{"formula": "Ba2TiSnO6", "sg": "Amm2, no. 38", "case": "ε = +2.4% along [100], all other strain components zero", "xc": "rigid-ion Morse (force field)", "remark": "doubtful", "E_strain [meV atom⁻¹]": 5.640, "σ (uniaxial, tension positive) [GPa]": 5.377}
{"formula": "Sc4YB2N7", "sg": "Cm", "xc": "revTPSS", "calculated direct band gap [eV]": 0.844}
{"formula": "AuSn", "sg": "P3m1, no. 156", "xc": "PET-OMAD-S (machine-learned potential)", "V/N [Å^3/atom]": 23.7, "experiment": "AuSn (P63/mmc): volume = 22.35 Å³/atom (diffraction)"}
{"formula": "FeZnSSe", "sg": "Cm, no. 8", "case": "+1.6% equibiaxial strain in (001)", "xc": "GGA-PBE", "maximum local spin moment [μB]": 3.151, "E_strain [meV atom⁻¹]": 3.587, "average in-plane stress (tensile positive) [GPa]": 1.812}
{"formula": "Sn2GeSiTe8", "sg": "Pmmm", "xc": "r2SCAN meta-GGA", "D_calc [g cm⁻³]": 5.751, "average nearest-neighbor distance [angstrom]": 2.813, "cell length a [angstrom]": 4.235, "cell parameter along the b axis [angstrom]": 9.608, "c lattice constant [angstrom]": 9.643, "mean radius of the first coordination shell around the tellurium site [angstrom]": 2.919}
{"formula": "MnCoNi", "sg": "I4mm, no. 107", "xc": "SevenNet-l3i5 (machine-learned potential)", "remark": "not the ground state", "formation enthalpy [eV per atom]": -0.01}
{"formula": "Al3SbAs2", "sg": "P3m1, no. 156", "xc": "SevenNet-0 (machine-learned potential)", "remark": "without LO-TO splitting", "highest phonon wavenumber at q = 0 (without LO–TO splitting) [cm-1]": 325}
{"formula": "Ce2HfO6", "sg": "Immm", "case": "+3% uniaxial strain along [100], other dimensions held", "xc": "GGA-PBEsol", "direction-averaged hole mass m_h (harmonic mean) [mₑ]": 1.589, "E_strain [meV atom⁻¹]": 9.814, "σ (uniaxial, tension positive) [GPa]": 8.805}
{"formula": "Eu2TiO4", "sg": "I4/mmm", "xc": "GGA-PBE", "maximum local spin moment [μB]": 6.580}
{"formula": "W7Nb", "sg": "P-4m2, no. 115", "xc": "rVV10", "formation enthalpy [eV per atom]": 0.08}
{"formula": "In8Te2Se3S3", "sg": "P3m1", "xc": "PBE+D3(BJ)", "V/N [Å^3/atom]": 29.1}
{"formula": "BiSbO4 (bismuth antimonate)", "sg": "P-4m2, no. 115", "case": "under 10 GPa pressure", "xc": "r2SCAN meta-GGA", "V/N [Å^3/atom]": 12.0, "experiment": "BiSbO4 (C2/c) at ambient pressure: volume = 12.86 Å³/atom (293 K, diffraction)"}
{"formula": "CrMo3O12", "sg": "Pm, no. 6", "xc": "rVV10", "remark": "doubtful: the k-points may have missed a band edge, or a crossing of bands", "m_e* [mₑ]": 1.53}
{"formula": "MoNbN2", "sg": "P4/mmm, no. 123", "xc": "GGA-PBE", "remark": "doubtful: it includes the strain energy of another functional's geometry", "total energy with respect to the P-6m2 structure [meV atom⁻¹]": 84.74}
{"formula": "YMoSe3", "sg": "P3m1, no. 156", "case": "-0.75% [11-20] uniaxial strain", "xc": "PBE+D3(BJ)", "magnetization M [μB per atom]": 0.24}
{"formula": "Fe5NiSnGe", "sg": "Amm2, no. 38", "xc": "GGA-PBEsol", "magnetization M [μB per atom]": 1.44}
{"formula": "Ni2HgSn", "sg": "P6mm", "xc": "SCAN", "remark": "doubtful: it includes the strain energy of another functional's geometry", "ΔE vs. P-6m2 order [meV atom⁻¹]": 8.747}
{"formula": "hexagonal lanthanum bromide", "xc": "revPBE", "calculated direct band gap [eV]": 3.095, "experiment": "band gap = 5.9 eV"}
{"formula": "GaAl2Sb3", "sg": "P3m1", "xc": "GGA-PBEsol", "V/N [Å^3/atom]": 29.1}
{"formula": "Sb2Ge2Se2S3", "sg": "P3m1, no. 156", "xc": "rev-vdW-DF2", "V/N [Å^3/atom]": 23.4}
{"formula": "NaCl-type thallium bromide", "case": "+2.4% [001] uniaxial strain", "xc": "GGA-PBE", "E_strain [meV atom⁻¹]": 1.963, "σ (uniaxial, tension positive) [GPa]": 0.641}
{"formula": "Hf2PtNiSn2", "sg": "R3m, no. 160", "xc": "MACE-MPA-0 (machine-learned potential)", "V/N [Å^3/atom]": 20.3}
{"formula": "SnSe2 (tin diselenide)", "sg": "I-42d, no. 122", "xc": "GGA-PBE", "V/N [Å^3/atom]": 34.6, "experiment": "SnSe2 (P-3m1): volume = 25.73 Å³/atom (diffraction)"}
{"formula": "c-hafnium oxide", "case": "under 9 GPa pressure", "xc": "GGA-PBEsol", "V/N [Å^3/atom]": 10.4, "experiment": "HfO2 (Fm-3m) at ambient pressure: volume = 11.15 Å³/atom (diffraction)"}
{"formula": "FeSb (iron monoantimonide)", "sg": "P6_3/mmc, no. 194", "case": "AFM stacking of FM (0001) layers", "xc": "GGA-PBEsol", "remark": "doubtful", "c lattice constant [angstrom]": 4.929, "experiment": "FeSb (NiAs type, P63/mmc): a = 4.06, c = 5.13 Å"}
{"formula": "MgZn5O6", "sg": "P3m1, no. 156", "xc": "r2SCAN meta-GGA", "calculated band gap [eV]": 1.45}
{"formula": "IrCuAl6", "sg": "P-6m2, no. 187", "xc": "DFT-LDA", "formation enthalpy [eV per atom]": -0.31}
{"formula": "PtCuAl", "sg": "P3m1, no. 156", "xc": "EAM (force field)", "remark": "doubtful: it relaxed to a cell whose proportions differ from the given one's by over 8%; without LO-TO splitting", "highest phonon wavenumber at q = 0 (without LO–TO splitting) [cm-1]": 282}
{"formula": "SiGe", "sg": "P3m1", "xc": "GW (G0W0@PBE)", "calculated direct band gap [eV]": 1.172}
{"formula": "Cd4Zn2S5Te", "sg": "P3m1, no. 156", "xc": "GGA-PBE", "bulk modulus [GPa]": 53}
{"formula": "ScGe2SbTe5", "sg": "P3m1, no. 156", "case": "(0001) in-plane biaxial strain of -3%, no out-of-plane cell relaxation", "xc": "HSE06 hybrid DFT", "remark": "doubtful: the step to a band edge, which was taken from another method's bands, may not hold here", "calculated direct band gap [eV]": 0.492}
{"formula": "Cu2ZnSnO4", "sg": "P-3m1, no. 164", "xc": "DFT-LDA", "density of states within about 0.2 eV of the Fermi energy [states/eV per atom]": 0.570, "maximum local spin moment [μB]": 0.000}